Calculations on PbVO3 (Imma) with r²SCAN+U yield a volume of 14.8 Å³/atom. In experiments on PbVO3 (P4mm), the volume is 13.45 Å³/atom (90 K, diffraction).